Compound, Space group, System, expt., Functional, Remark, Result
FeCuAl, P4/nmm, spins parallel, -, DFT-HSE06, -, magnetization M 0.82 μ_B/atom
litharge (PbO), -, "ε_[110] = +1%, uniaxial", -, DFT (LDA), -, strain energy per atom 0.792 meV/atom; uniaxial tensile stress (negative in compression) 1.360 GPa
orthorhombic intermetallic CsRbAgBi, Ama2, -, -, WC, -, computed Eg^dir 0.704 eV
orthorhombic Al5Sb3Se3, Pmm2, -, -, RS-DDH, -, computed band gap 1.48 eV
Ti3S4Te2, C2/m, -, -, r²SCAN+D3(BJ), -, volume 22.9 Å3/atom
SnGeSTe, Pm, -, -, r²SCAN+rVV10, -, harmonic average of the effective mass of holes over crystal directions 0.268 m0
orthorhombic In5AlP3Sb3, Amm2, -, -, MACE-MPA-0 (machine-learned potential), -, volume 24.9 Å3/atom
triclinic calcium chromium nitride (Ca2CrN3), P-1, -, -, PBEsol+DMFT, -, largest long-lived d-shell local moment in the paramagnetic state 0.000 Bohr magnetons; largest unscreened (instantaneous) d-shell local moment 1.726 Bohr magnetons
tetragonal intermetallic Zr8V, I4/mmm, "(001) plane strained biaxially by +3%, remaining dimensions unchanged", -, DFT-r2SCAN, -, nearest-neighbor distance averaged over all atoms 3.028 Å; d_min(Zr–first shell) 2.937 Å; longest Zr–X distance (X = first-shell neighbor) 3.554 Å
wurtzite-stannite Cu2CdSiS4, -, -, "a = 7.6, b = 6.48, c = 6.25 Å (diffraction, on the paper's own axes), density 4.2621 g/cm³ (low-temperature, orthorhombic, X-ray density)", DFT-HSE06, -, lattice constant a 7.645 Å; unit-cell parameter b 6.500 Å; c lattice constant 6.266 Å; theoretical density 4.222 g/cm³; nearest-neighbor distance averaged over all atoms 2.232 Å; d_min(Cd–first shell) 2.537 Å
InSe, C2/m, +1% uniaxial strain along [100], -, r²SCAN+D3(BJ), doubtful: it relaxed to a cell whose proportions differ from the given one's by over 8%, strain energy per atom 0.615 meV/atom; uniaxial tensile stress (negative in compression) 0.742 GPa
Ti2VS4Te2, P3m1, -, -, rev-vdW-DF2, -, density of states within about 0.2 eV of the Fermi energy 0.699 states/eV per atom; spin polarization near the Fermi level 5.95 %; maximum site-projected spin moment 0.816 Bohr magnetons
Zn3Cu3S5Se, P1, -, -, DFT-r2SCAN, -, volume 18.9 Å3/atom
zirconium selenide (ZrSe3), -, "nanosheet, +2.4% equibiaxial in-plane strain", -, DFT (LDA), -, ionization potential (IP) 5.57 eV
Ti3MoSi4C8, R3m, -, -, DFT (LDA), doubtful: it includes the strain energy of another functional's geometry, ΔEf -0.01 eV atom⁻¹
NbW2S6, Cm, on the lattice of NbW2Se6, -, r²SCAN+rVV10, -, nearest-neighbor distance averaged over all atoms 2.440 Å; ⟨d⟩ from the S site to its 3 NNs 2.460 Å